DFT results

Within DFT-PBEsol, BBe<sub>2</sub>F<sub>2</sub>O<sub>3</sub>Rb in R32, rhombohedral (remark: without LO-TO splitting) is found to have a top zone-centre optical mode of 1291 cm-1.
Within PET-MAD-S 1.6 (machine-learned potential), Al<sub>4</sub>AsPSb<sub>2</sub> in P-42m, tetragonal (remark: without LO-TO splitting) is found to have a top zone-centre optical mode of 371 cm-1.
Within rigid-ion Morse (force field), ordered Ba<sub>0.5</sub>Ca<sub>0.5</sub>O in P-6m2, hexagonal (remark: without LO-TO splitting) is found to have a top zone-centre optical mode of 556 cm-1.
As measured, Se (P3221) has a highest zone-centre phonon of 237 cm⁻¹ (Raman-active A1 mode). trigonal selenium in P3<sub>2</sub>21, trigonal was studied in PBE+D3(BJ) (remark: without LO-TO splitting), where its top zone-centre optical mode equals 203 cm-1.
In the lab, AlSb (F-43m) at ambient pressure shows a highest zone-centre phonon of 319 cm⁻¹ (infrared reststrahlen reflectivity). aluminum antimonide (AlSb) in R-3m, rhombohedral (at 4 GPa) was studied in DFT (LDA) (remark: without LO-TO splitting), where its top zone-centre optical mode equals 207 cm-1.
Within PET-OMat-S (machine-learned potential), ordered W<sub>0.5</sub>Mo<sub>0.5</sub>O<sub>3</sub> in P4mm, tetragonal (-1.6% biaxial strain in the (001) plane) (remark: without LO-TO splitting) is found to have a top zone-centre optical mode of 1019 cm-1.
Within SevenNet-l3i5 (machine-learned potential), NbO<sub>6</sub>RuSr<sub>2</sub> in P4/mmm, tetragonal (remark: without LO-TO splitting) is found to have a top zone-centre optical mode of 719 cm-1.
In experiments on Sn0.25Pb0.75Te (alloy, Fm-3m), the highest zone-centre phonon is 35.7 cm⁻¹ (film, 300 K, infrared reflectivity). SnPb3Te4 in R3m was studied in PET-OMat-S (machine-learned potential) (remark: without LO-TO splitting), where its top zone-centre optical mode equals 80 cm-1.
Within DFT-PBE, Na3Cl2Br in Immm (remark: without LO-TO splitting) is found to have a top zone-centre optical mode of 177 cm-1.
Li2PbSn in P4/mmm was studied in DFT-PBE (remark: without LO-TO splitting), where its top zone-centre optical mode equals 279 cm-1.
SrPbTi2O6 in I-42m was studied in MACE-MPA-0 (machine-learned potential) (remark: without LO-TO splitting), where its top zone-centre optical mode equals 773 cm-1.
GeO<sub>3</sub>Sn in Amm2, orthorhombic (at 7.5 GPa) was studied in DFT-PBE (remark: without LO-TO splitting), where its top zone-centre optical mode equals 740 cm-1.
ordered Hg<sub>0.5</sub>Zn<sub>0.5</sub>Se in P6<sub>3</sub>mc, hexagonal was studied in DFT-PBEsol (remark: without LO-TO splitting), where its top zone-centre optical mode equals 225 cm-1.
Within PBE+D3(BJ), SSeZr in P3m1, trigonal (+2.4% uniaxial strain along [11-20]) (remark: without LO-TO splitting) is found to have a top zone-centre optical mode of 303 cm-1.
HfN<sub>2</sub>OTi<sub>2</sub> in I4mm, tetragonal was studied in MACE-MPA-0 (machine-learned potential) (remark: without LO-TO splitting), where its top zone-centre optical mode equals 563 cm-1.
As measured, unstrained SrTiO3 (cubic perovskite, Pm-3m) has a highest zone-centre phonon of 546 cm⁻¹ (earlier experimental reports). antiferrodistortive strontium titanate (+0.75% biaxial strain in the (001) plane) was studied in rigid-ion Morse (force field) (remark: doubtful: this method may have relaxed the cell to another structure than the given one; without LO-TO splitting), where its top zone-centre optical mode equals 692 cm-1.